At the PBEsol level, HfSnGe$_2$O$_8$ in #47 (remark: doubtful: two programs disagree under PBEsol) shows a mean phonon thermal conductivity κ$_{ph}$ at a temperature of 300 K of 16.00 W/m-K and a lattice thermal conductivity (κ$_{xx}$ + κ$_{yy}$ + κ$_{zz}$)/3 at 300 K with one isotope per element of 16.29 W/m-K. According to PET-OMAD-S+D3(BJ) (machine-learned potential), LiLaNCl in #160 has a mean phonon thermal conductivity κ$_{ph}$ at a temperature of 300 K of 2.286 W/m-K, a κ$_{ph}$(300 K) perpendicular to the c axis of 3.012 W/m-K, a c-axis component of the lattice thermal conductivity tensor at 300 K of 0.836 W/m-K and a lattice thermal conductivity (κ$_{xx}$ + κ$_{yy}$ + κ$_{zz}$)/3 at 300 K with one isotope per element of 2.298 W/m-K. According to PBEsol, Al$_4$P$_3$N in #215 has a mean phonon thermal conductivity κ$_{ph}$ at a temperature of 300 K of 43.54 W/m-K and a lattice thermal conductivity (κ$_{xx}$ + κ$_{yy}$ + κ$_{zz}$)/3 at 300 K with one isotope per element of 43.54 W/m-K. According to PBEsol, CuGaSTe in #24 (remark: doubtful) has a mean phonon thermal conductivity κ$_{ph}$ at a temperature of 300 K of 6.890 W/m-K and a lattice thermal conductivity (κ$_{xx}$ + κ$_{yy}$ + κ$_{zz}$)/3 at 300 K with one isotope per element of 7.019 W/m-K. At the PET-OMat-S (machine-learned potential) level, B3 aluminium arsenide (under biaxial strain of +0.75% in the (001) plane) shows a mean phonon thermal conductivity κ$_{ph}$ at a temperature of 300 K of 73.16 W/m-K, a κ$_{ph}$(300 K) perpendicular to the c axis of 73.56 W/m-K, a c-axis component of the lattice thermal conductivity tensor at 300 K of 72.35 W/m-K and a lattice thermal conductivity (κ$_{xx}$ + κ$_{yy}$ + κ$_{zz}$)/3 at 300 K with one isotope per element of 73.16 W/m-K. Experimentally, unstrained AlAs (F-43m) has a thermal conductivity of 0.91 W/(cm K), a thermal conductivity of 84 W/(m K) (bulk, approximate value) and a thermal conductivity of 0.8 W/(cm K) (300 K). According to PET-OMAD-S (machine-learned potential), RuGa$_2$ in #70 (under biaxial strain of +1% in the (100) plane) has a mean phonon thermal conductivity κ$_{ph}$ at a temperature of 300 K of 5.689 W/m-K and a lattice thermal conductivity (κ$_{xx}$ + κ$_{yy}$ + κ$_{zz}$)/3 at 300 K with one isotope per element of 5.814 W/m-K. In experiments on unstrained RuGa2 (Fddd), the thermal conductivity is 7 W/(m K) (polycrystal, 95% dense, 295 K, laser flash). At the PBEsol level, In$_2$SbBi in #122 (remark: doubtful) shows a mean phonon thermal conductivity κ$_{ph}$ at a temperature of 300 K of 4.001 W/m-K, a κ$_{ph}$(300 K) perpendicular to the c axis of 4.058 W/m-K, a c-axis component of the lattice thermal conductivity tensor at 300 K of 3.888 W/m-K and a lattice thermal conductivity (κ$_{xx}$ + κ$_{yy}$ + κ$_{zz}$)/3 at 300 K with one isotope per element of 4.004 W/m-K. According to r2SCAN, zinc-blende ZnS in F-43m (remark: doubtful: two programs disagree under PBEsol) has a mean phonon thermal conductivity κ$_{ph}$ at a temperature of 300 K of 34.80 W/m-K and a lattice thermal conductivity (κ$_{xx}$ + κ$_{yy}$ + κ$_{zz}$)/3 at 300 K with one isotope per element of 39.58 W/m-K. Experiment gives it a thermal conductivity of 0.27 W/(cm K) (cubic, 300 K). At the PET-OMat-S (machine-learned potential) level, InAlPAs in #26 shows a mean phonon thermal conductivity κ$_{ph}$ at a temperature of 300 K of 18.00 W/m-K and a lattice thermal conductivity (κ$_{xx}$ + κ$_{yy}$ + κ$_{zz}$)/3 at 300 K with one isotope per element of 18.04 W/m-K. At the PET-MAD-S 1.6 (machine-learned potential) level, aluminium nitride in #216 (at 6 GPa) shows a mean phonon thermal conductivity κ$_{ph}$ at a temperature of 300 K of 346.2 W/m-K and a lattice thermal conductivity (κ$_{xx}$ + κ$_{yy}$ + κ$_{zz}$)/3 at 300 K with one isotope per element of 346.8 W/m-K. Experimentally, AlN (P63mc) at ambient pressure has a thermal conductivity of 285 W/(m K) (300 K). At the PET-OMAD-S (machine-learned potential) level, AlBAs$_2$ in #115 (under biaxial strain of -2% in the (100) plane) shows a mean phonon thermal conductivity κ$_{ph}$ at a temperature of 300 K of 35.48 W/m-K, a κ$_{ph}$(300 K) perpendicular to the c axis of 44.61 W/m-K, a c-axis component of the lattice thermal conductivity tensor at 300 K of 17.21 W/m-K and a lattice thermal conductivity (κ$_{xx}$ + κ$_{yy}$ + κ$_{zz}$)/3 at 300 K with one isotope per element of 36.15 W/m-K. At the PET-OMat-S (machine-learned potential) level, wurtzite beryllium telluride in #186 (under biaxial strain of +1.5% in the (11-20) plane) shows a mean phonon thermal conductivity κ$_{ph}$ at a temperature of 300 K of 52.21 W/m-K, a κ$_{ph}$(300 K) perpendicular to the c axis of 53.13 W/m-K, a c-axis component of the lattice thermal conductivity tensor at 300 K of 50.38 W/m-K and a lattice thermal conductivity (κ$_{xx}$ + κ$_{yy}$ + κ$_{zz}$)/3 at 300 K with one isotope per element of 93.94 W/m-K. According to rev-vdW-DF2, AsTeCl in P63mc (remark: doubtful) has a mean phonon thermal conductivity κ$_{ph}$ at a temperature of 300 K of 3.151 W/m-K, a κ$_{ph}$(300 K) perpendicular to the c axis of 4.239 W/m-K and a lattice thermal conductivity (κ$_{xx}$ + κ$_{yy}$ + κ$_{zz}$)/3 at 300 K with one isotope per element of 3.184 W/m-K. At the PET-OMAD-S (machine-learned potential) level, RbTlO$_2$ in #166 shows a mean phonon thermal conductivity κ$_{ph}$ at a temperature of 300 K of 3.689 W/m-K, a κ$_{ph}$(300 K) perpendicular to the c axis of 4.153 W/m-K, a c-axis component of the lattice thermal conductivity tensor at 300 K of 2.760 W/m-K and a lattice thermal conductivity (κ$_{xx}$ + κ$_{yy}$ + κ$_{zz}$)/3 at 300 K with one isotope per element of 3.703 W/m-K. According to PET-OMat-S (machine-learned potential), Ca2AuAs in Fm-3m has a mean phonon thermal conductivity κ$_{ph}$ at a temperature of 300 K of 1.283 W/m-K and a lattice thermal conductivity (κ$_{xx}$ + κ$_{yy}$ + κ$_{zz}$)/3 at 300 K with one isotope per element of 1.286 W/m-K. At the r2SCAN level, NaGeP in #156 shows a mean phonon thermal conductivity κ$_{ph}$ at a temperature of 300 K of 5.865 W/m-K, a κ$_{ph}$(300 K) perpendicular to the c axis of 7.625 W/m-K, a c-axis component of the lattice thermal conductivity tensor at 300 K of 2.347 W/m-K and a lattice thermal conductivity (κ$_{xx}$ + κ$_{yy}$ + κ$_{zz}$)/3 at 300 K with one isotope per element of 6.150 W/m-K.